HSE06 run on In7P4As3 (R3m), R3m order with 29% unlike pairs finished: calculated energy gap = 0.87 eV
HSE06 run on Sr4ZnCdSi4O2S12 (P-4, No. 81) finished: calculated energy gap = 4.37 eV
optB88-vdW+SOC run on PuOs2 (Fd-3m, No. 227) finished: calculated energy gap = 0.00 eV
PBEsol run on CuZnO2 (I41/amd) finished: calculated energy gap = 0.00 eV
PBEsol run on ScWN3 (C2/m, No. 12) finished: calculated energy gap = 0.27 eV
r2SCAN run on InGaO3 (P61, No. 169), -3% uniaxial strain along [0001], other dimensions held finished: calculated energy gap = 2.57 eV [lab value: unstrained InGaO3 (β-Ga2O3 type, C2/m): band gap = 3.3 eV (approximate)]
PBEsol+DMFT run on VCu3 (Fm-3m) finished: calculated energy gap = 0.00 eV
HSE06 run on RbBiSTe (R3m, No. 160) finished: calculated energy gap = 1.96 eV
HSE06 run on PuB12 (Fm-3m, No. 225) finished: calculated energy gap = 0.00 eV
BEEF-vdW run on In6N5As (P31m, No. 157), -2.4% uniaxial strain along [11-20] finished: calculated energy gap = 0.00 eV
optPBE-vdW run on C6H4ClN3 (P-1, No. 2) finished: calculated energy gap = 2.78 eV
HSE06 run on triclinic WO3 (P-1, No. 2) finished: calculated energy gap = 2.59 eV [lab value: band gap = 2.6 eV (δ (triclinic), before transition to ε phase near -40 C)]
HSE06 run on Cu2CdTiSe4 (Amm2, No. 38) finished: calculated energy gap = 0.62 eV
TASK run on Ba2Pd2TeSeO12 (C2, No. 5), on the lattice of Ca2Pd2TeSeO12 finished: calculated energy gap = 2.10 eV
HISS run on C3H5Br5NNb (Pna21, No. 33), on the lattice of C3H5Cl5NNb finished: calculated energy gap = 2.94 eV
SCAN run on ε-InSe, +1.2% uniaxial strain along [11-20] finished: calculated energy gap = 0.65 eV [lab value: unstrained InSe (P-6m2): band gap = 1.31 eV (4 K, near-band-edge photoluminescence peak)]